Computed values

| formula | space group | measured | theory | result |
|---|---|---|---|---|
| rhombohedral nickel (Ni) | R3̄m | Ni (Fm-3m): saturation moment per atom 0.6158 μB (0 K, saturation magnetisation) | DFT-HSE06 | magnetic moment 0.83 μB per atom |
| tetragonal Br2 Cl4 Rb2 Te1 | I4/mmm | - | DFT-r2SCAN | electron effective mass 0.53 electron masses |